Calculated properties

Compound & Space group & System & Method & Result & expt. \\
\hline
Tl3Sm & Pm-3m & - & r2SCAN meta-GGA & V/N 27.0 A^3/atom & volume 26.16 Å³/atom (diffraction) \\
ZnMgSeS & P3m1 & - & r2SCAN meta-GGA & shear elastic modulus 23 GPa; modulus of elasticity 62 GPa & - \\
rhombohedral Al4C3 & R-3m & (11-20) surface & r2SCAN+rVV10 & semi-local DFT ionization potential (IP) 4.73 eV; electron affinity (semilocal DFT) 3.07 eV & - \\
In6Li2Na & Immm & (101) surface & r2SCAN meta-GGA & E_vac − EF 3.17 eV & - \\
SnLa2Te & I41/amd & - & r2SCAN+rVV10 & net spin moment 0.00 μ_B/atom & - \\
low-temperature Li3AsO4 & - & neutral vacant oxygen site (VO) & PBE0 & net moment change per monovacancy (ΔM_vac) 0.00 Bohr magnetons & - \\
W4B3 & C2/m & - & r2SCAN meta-GGA & V/N 11.5 A^3/atom & - \\
antimonselite (Sb2Se3) & - & start: r²SCAN & G0W0 from r2SCAN & lowest direct r2SCAN+G0W0 bandgap 1.49 eV; ΔEg (direct minus fundamental, G0W0 from r²SCAN) 0.03 eV & smallest direct gap 1.22 eV \\
Sn3GeO8 & Immm & interstitial F & r2SCAN, against HSE06's band edges & donor ionisation energy (EC − ED) 0.99 eV; acceptor charge transition level referenced to the VBM 1.89 eV; depth of the defect's deepest level from the nearer band edge 0.99 eV & - \\
GaNi6Te2 & I-4m2 & - & r2SCAN meta-GGA & V/N 15.1 A^3/atom & - \\
Mn2Rh & I4/mmm & - & r2SCAN+rVV10 & D_calc 8.48 g/cc; formation energy with respect to competing phases -39 meV atom⁻¹; cohesive energy 4.65 eV/atom; total density of states (TDOS) at EF 0.20 per eV per atom & - \\
OsWSc & Imma & - & r2SCAN+rVV10 & net spin moment 0.00 μ_B/atom & - \\